DFT results

PBEsol gives cubic Sr$_2$ZrGeO$_6$ [Fm$\bar{3}$m] (under 5 GPa) (remark: doubtful) a calculated band gap of 4.34 eV.

HSE06@PBE gives orthorhombic tin zinc oxide Sn$_5$ZnO$_6$ [Pmm2] ([010] axis strained by +2%, remaining dimensions unchanged) a calculated band gap of 0.80 eV.

optB88-vdW predicts that tetragonal AgH$_2$N [I$\bar{4}$] (under 2 GPa) has a calculated band gap of 0.00 eV.

PW91 gives tetragonal Sr$_2$PtTeO$_6$ [I4/m] (under 6 GPa) (remark: doubtful: the gap is so narrow that the bands may be crossed or inverted) a calculated band gap of 0.08 eV.

PBE0@PBE predicts that orthorhombic sodium zinc selenide Na$_2$ZnSe$_2$ [Ibam] has a calculated band gap of 3.54 eV. When it is measured, the band gap is 2.9 eV (powder, diffuse reflectance).

LDA gives tetragonal mercury bromide HgBr [I4/mmm] (+1.6% axial strain in the [100] direction) a calculated band gap of 1.74 eV.

GFN1-xTB (tight binding) gives 19H-SiC [P3m1] a calculated band gap of 2.31 eV. As measured, SiC (4-layer polytype, P63mc) has a band gap of 3.27 eV (optical).

r²SCAN predicts that tetragonal thorium nickel phosphide ThNi$_2$P$_2$ [P4/nmm] (+1.5% isotropic strain within the (100) plane) has a calculated band gap of 0.00 eV.

HSE06@PBE gives orthorhombic barium lead tin oxide BaPbSn$_2$O$_6$ [Pmm2] (under 16 GPa) a calculated band gap of 3.53 eV.

GW (G0W0@LDA) gives cubic perovskite PbTiO$_3$ a calculated band gap of 2.81 eV.

PBE predicts that rhombohedral W-Mo compound W$_2$Mo$_3$ [R$\bar{3}$m] (under 2.5 GPa) has a calculated band gap of 0.00 eV.

GW (G0W0@PBE) gives rutile MgF2 [P42/mnm] (at 2.5 GPa) a calculated band gap of 11.67 eV. As measured, MgF2 (P42/mnm) at ambient pressure has a band gap of 12.2 eV.

HSE06@PBE predicts that Mo₄SSeTe₆ [Pm, #6] (-0.75% uniaxial deformation along [010]) has a calculated band gap of 1.04 eV.

rev-vdW-DF2 predicts that trigonal TaW$_3$S$_4$Se$_4$ [P3m1] has a calculated band gap of 0.00 eV.

PBE0 predicts that tetragonal sodium magnesium arsenide NaMgAs [P4/nmm] (-2.25% isotropic strain within the (001) plane) has a calculated band gap of 2.50 eV.

r²SCAN gives a sheet of BiSbSeTe2 (+3% uniaxial strain in its plane, at right angles to a shortest lattice vector) a calculated band gap of 0.69 eV.